Calculated properties

Co12 P7 Y2 (P-6) by DFT-r2SCAN → D_calc 7.34 g/cm^3, energy relative to competing phases 1 meV atom⁻¹, E_coh per atom 4.94 eV per atom, total density of states (TDOS) at E_F 0.33 per eV per atom
Cd16 N32 Si15 Tc1 (P1) by DFT-r2SCAN → formation energy from the elements -0.65 eV per atom
tetragonal palladium sulfide, Na interstitial (Na(i)) by the study of a defect (r2SCAN, against HSE06's band edges) → defect formation enthalpy at mid-gap E_F under the growth conditions most favourable to the defect 1.51 eV, energy to form the interstitial from its elemental reservoir at a mid-gap Fermi level -0.12 eV
SrZrP2 (R-3m), neutral Sr vacancy by DFT-r2SCAN → net magnetic moment of the vacancy supercell relative to the pristine supercell 0.00 μB
Ag2Ga (P-62m), (11-21) surface by DFT-r2SCAN → r²SCAN adsorption energy of H 0.219 eV, E_ads of CO (r2SCAN) -0.30 eV, r2SCAN adsorption energy of H relative to that of CO 0.52 eV
Sn5W8O22 (P63/m) by r2SCAN+U → formation energy from the elements -1.84 eV per atom
CsCu5S3 (Pmma) by r2SCAN+rVV10 → atomic volume 18.2 A^3/atom [measured: volume = 18.95 Å³/atom (diffraction)]
Ag2 Ge1 Sr1 Te4(010) slab (I222) by DFT-r2SCAN (remark: on (010), next to Ag, Sr and Te) → kinetic barrier to dissociation of surface-bound H2 with the r2SCAN meta-GGA 1.51 eV, H2 dissociation barrier starting from the gas-phase molecule at the r2SCAN level 1.45 eV, dissociative chemisorption energy of H2 with fragments on neighbouring sites at the r²SCAN level 1.33 eV, DFT-r2SCAN transition-state energy for bond cleavage in H2 1.45 eV